Computed values

Formula & Space group & System & Functional & Remark & Result & expt. \\
\hline
Cu$_{2}$AgGe & F$\bar{4}$3m, no. 216 & pressure: 6 GPa & DFT (PBEsol) & - & computed band gap E$_{g}$ 0.00 eV & - \\
SnSb$_{2}$O$_{4}$ & R$\bar{3}$m, no. 166 & pressure: 1 GPa & r2SCAN+D3(BJ) & - & computed band gap E$_{g}$ 0.00 eV & - \\
BaLiAs & P$\bar{6}$m2, no. 187 & biaxially strained by -2.4% in the (0001) plane & SevenNet-l3i5 (machine-learned potential) & - & ΔE vs. the undeformed cell 8.288 meV per atom; average in-plane stress (tensile positive) -2.085 GPa & - \\
TaIr3 & Pm-3m & on the lattice of CrIr3 & MS2 & - & computed band gap E$_{g}$ 0.00 eV & - \\
Al$_{2}$YBO$_{6}$ & R32, no. 155 & - & MACE-MPA-0 (machine-learned potential) & - & elastic constant C$_{11}$ 239.5 GPa; elastic constant C$_{12}$ 232.4 GPa; elastic constant C$_{13}$ 54.30 GPa; elastic constant C$_{33}$ 284.5 GPa; elastic constant C$_{44}$ 2.62 GPa & - \\
LiAgClBr & P4/mmm & -1.2% biaxial strain in the (100) plane & MACE-MPA-0 (machine-learned potential) & - & lowest q = 0 optical phonon frequency ν$_{opt}$ (minus sign if imaginary) -149.9 cm⁻¹ & - \\
MgPbSeTe & P3m1, no. 156 & - & DFT-LDA & - & volume 33.2 Å3/atom & - \\
In3GaP4 & R3m & - & PET-OMat-S (machine-learned potential) & - & heat of formation -0.26 eV per atom & - \\
HfSiO4 & Pmc21 & - & optB86b-vdW & - & hole effective mass (harmonic mean over directions) 3.323 m₀ & - \\
Zr$_{2}$AlKO$_{6}$ & P4/mmm, no. 123 & fixed KScZr$_{2}$O$_{6}$ cell & DFT (PBEsol) & - & avg. NN distance r$_{NN}$ 2.170 Å; average Al-site bond length (12 nearest neighbors) 2.665 Å & - \\
AlInO$_{3}$ & R$\bar{3}$c, no. 167 & fixed YAlO$_{3}$ cell & DFT (PBEsol) & - & lowest q = 0 optical phonon frequency ν$_{opt}$ (minus sign if imaginary) -126.5 cm⁻¹; direction-averaged optical dielectric constant 4.619; direction-averaged n(0) 2.149 & - \\
AlInYN$_{3}$ & P4mm, no. 99 & pressure: 3 GPa & DFT (PBEsol) & - & volume 11.9 Å3/atom & - \\
Y$_{2}$GeSiO$_{7}$ & Cm, no. 8 & (001)-plane biaxial strain: +2%, cell clamped out of plane & MACE-MPA-0 (machine-learned potential) & - & ΔE vs. the undeformed cell 9.802 meV per atom; average in-plane stress (tensile positive) 5.456 GPa & - \\
HfSn3S8 & R-3m & -1% uniaxial strain along [1-100] & HSE06@PBE & - & computed direct band gap 1.563 eV & - \\
Ti$_{3}$SrBa$_{2}$O$_{9}$ & Amm2, no. 38 & - & MACE-MPA-0 (machine-learned potential) & - & lowest q = 0 optical phonon frequency ν$_{opt}$ (minus sign if imaginary) -95.58 cm⁻¹ & - \\
titanium dioxide(B) & C2/m, no. 12 & - & DFT (PBE) & - & volume 12.2 Å3/atom & TiO2 (P42/mnm): volume = 10.41 Å³/atom (diffraction) \\
Ba2TiZrO6 & P4/mmm & on the lattice of Ba2HfZrO6 & DFT (PBEsol) & - & elastic constant C$_{33}$ 233.2 GPa; elastic constant C$_{44}$ 90.94 GPa; ν$_{H}$ 0.217; longitudinal wave velocity of the polycrystalline aggregate 6.500 km/s; transverse wave speed c$_{T}$ in a polycrystalline solid 3.909 km/s; Debye temperature Θ$_{D}$ from the average sound velocity 528.5 K & - \\
TlGeN$_{2}$ & P6$_{3}$/mmc, no. 194 & pressure: 1.5 GPa & DFT (PBEsol) & - & electronic DOS in a window of about ±0.2 eV centered on the Fermi energy 0.337 states/eV per atom & - \\
TiSiC$_{2}$ & P6$_{3}$mc, no. 186 & - & r2SCAN meta-GGA & - & computed band gap E$_{g}$ 1.28 eV & - \\
NbSi$_{4}$C$_{5}$ & Imm2, no. 44 & pressure: 4 GPa & GFN1-xTB (tight binding) & - & electronic DOS in a window of about ±0.2 eV centered on the Fermi energy 0.618 states/eV per atom & - \\
ScGeSbTe$_{4}$ & F222, no. 22 & atomic ordering with I$\bar{4}$m2 symmetry & PET-OMat-S (machine-learned potential) & - & energy per atom referenced to the F222 atomic arrangement 41.72 meV per atom & - \\
ordered Si$_{0.5}$Sn$_{0.5}$ & R$\bar{3}$m, no. 166 & - & DFT (PBE) & - & lowest q = 0 optical phonon frequency ν$_{opt}$ (minus sign if imaginary) 53.34 cm⁻¹ & - \\
ordered In$_{0.5}$Ga$_{0.5}$Te & R3m, no. 160 & - & SevenNet-l3i5+D3(BJ) (machine-learned potential) & - & lowest q = 0 optical phonon frequency ν$_{opt}$ (minus sign if imaginary) 30.71 cm⁻¹ & - \\
Ta$_{3}$SiC$_{4}$ & P$\bar{4}$3m, no. 215 & - & DFT-LDA & doubtful: it includes the strain energy of another functional's geometry & heat of formation 0.12 eV per atom & - \\
silicon carbide (SiC) & P3m1, no. 156 & - & DFT (PBEsol) & - & volume 10.3 Å3/atom & SiC (R3m): volume = 10.35 Å³/atom (diffraction) \\
Ni2PAsSe6 & Cm & -3.6% biaxial strain in the (001) plane, other dimensions held & rev-vdW-DF2 & - & electronic DOS in a window of about ±0.2 eV centered on the Fermi energy 0.662 states/eV per atom; ΔE vs. the undeformed cell 28.46 meV per atom; average in-plane stress (tensile positive) -6.500 GPa & - \\
Al$_{6}$Pt$_{3}$Co & P3m1, no. 156 & - & DFT (PBE) & - & electronic DOS in a window of about ±0.2 eV centered on the Fermi energy 0.327 states/eV per atom & - \\
Ba4Ti2PtO10 & Cmce & +1% uniaxial strain along [010] & DFT (PBEsol) & - & maximum first-shell bond length around oxygen 2.040 Å; mean ε$_{trans}$ -0.323 % & - \\
ordered Ge$_{0.125}$Si$_{0.875}$ & R3m, no. 160 & biaxially strained by -1.5% in the (0001) plane & WC & - & computed direct band gap 1.528 eV & - \\
2H-Si$_{0.5}$Ge$_{0.5}$ & - & ε_[0001] = -2.4%, uniaxial & GFN1-xTB (tight binding) & - & ΔE vs. the undeformed cell 5.794 meV per atom; uniaxial stress (+ tensile, − compressive) -3.354 GPa & - \\
SnBi$_{2}$CaO$_{6}$ & R$\bar{3}$, no. 148 & biaxially strained by +1.5% in the (0001) plane & DFT (PBE) & - & computed band gap E$_{g}$ 2.95 eV & - \\
GeIn$_{3}$SbSe$_{7}$ & P3m1, no. 156 & biaxially strained by -1.5% in the (0001) plane & PBE0 & - & computed band gap E$_{g}$ 1.10 eV & - \\